Crystal & Space group & experiment & Theory & Calculated E_gap [eV] \\
\hline
YHfO2N & R3m & - & DFT-HSE06 & 3.34 \\
marcasite-type ruthenium diarsenide & Pnnm & band gap 0.8 eV (powder, 300 K, optical reflectance) & DFT-HSE06 & 0.95 \\
Mg4Cd2In2Te & P-3m1 & - & DFT-r2SCAN & 0.00 \\
BaBe₂S₃ & Cmcm & - & DFT-r2SCAN & 3.36 \\
zircon-type lutetium orthovanadate & - & band gap 3.8 eV (single crystal) & DFT-r2SCAN & 3.32 \\
AgNbCl6 & R-3 & - & r2SCAN+rVV10 & 1.64 \\
Na₃Br₃(ClO₂)₂ & C2/m & - & evGW0 & 4.63 \\
sulvanite Cu₃VS₄ & - & optical gap 1.3 eV (at an unstated temperature, by infrared absorption) & DFT-r2SCAN & 1.19 \\
Mg₂PaN₃ & C2/m & - & DFT-HSE06 & 3.15 \\
RbNaB₂Cl₈ & R3̄m & - & DFT-HSE06 & 6.95 \\
potassium hexachloroplumbate & P3̄1m & - & DFT-HSE06 & 2.77 \\
ReAl6 & Cmcm & band gap 0 eV (a metal, no gap) & DFT-PBE & 0.00 \\
AlSn₂TaO₆ & R3m & - & DFT-HSE06 & 2.95 \\
RbKTeSe₂ & Cm & - & DFT-HSE06 & 1.65 \\
Li2YSn & F-43m & - & DFT-r2SCAN & 0.00 \\
zinc chromate & Cmcm & - & DFT-r2SCAN & 2.24 \\
NaH₂Se(SeH) & P2₁ & - & DD-RSH-CAM with spin-orbit coupling & 4.56 \\
KHf₃Bi₅ & P6/mmm & - & r2SCAN+rVV10 & 0.00 \\
LiZn₂ScO₄ & R3̄m & - & DFT-HSE06 & 4.07 \\
CaMg₂Sb₂ & P3̄m1 & - & DFT-HSE06 & 1.30 \\
YTiNbO₆ & Cm & - & DFT-HSE06 & 5.09 \\
Sr₄Ge₄SeS₇ & P2₁ & - & DFT-HSE06 & 2.08 \\
PbLa₂S₄ & I4̄2d & - & evGW0 & 3.84 \\
Hg₃SnF₆ & P1̄ & - & rev-vdW-DF2 & 2.08 \\